{"compound": "Zn2Al", "space_group": "C2/m", "system": "cell parameters taken from Au2Al", "method": "r²SCAN", "remark": "without LO-TO splitting", "highest Γ-point phonon frequency [cm-1]": 236}
{"compound": "GaAl3AsSb3", "space_group": "R3m", "method": "GGA-PBEsol", "formation energy per atom [eV/atom]": -0.17}
{"compound": "SnGe3SeTe3", "space_group": "Pm", "method": "r2SCAN+rVV10+SOC", "directional harmonic mean hole mass ⟨1/mh*⟩⁻¹ [m₀]": 0.425}
{"compound": "Ag3PS4", "space_group": "Pmn21", "system": "-1% biaxial strain in the (100) plane", "method": "SCAN+rVV10", "calculated minimum direct energy gap [eV]": 1.529, "experimental value": "unstrained Ag3PS4 (Pmn21): optical gap 2.43 eV (at room temperature, by diffuse reflectance)"}
{"compound": "Zr2PtS3Se3", "space_group": "P3m1", "method": "HISS", "calculated electronic band gap [eV]": 1.10}
{"compound": "Nb5Cr", "space_group": "P4/mmm", "method": "r²SCAN", "electronic density of states near the Fermi level (within about 0.2 eV) [states/eV per atom]": 1.267}
{"compound": "MnNiO2", "space_group": "Cmmm", "method": "optB88-vdW", "net magnetization [μB per atom]": 1.10}
{"compound": "Zr2Cd3", "space_group": "P4/nmm", "method": "GGA-PBEsol", "C44 [GPa]": 63.49, "Hill-averaged Poisson ratio": 0.313, "longitudinal wave velocity of the polycrystalline aggregate [km/s]": 4.130, "polycrystalline transverse sound velocity [km/s]": 2.156, "θD from the mean sound velocity [K]": 261.5}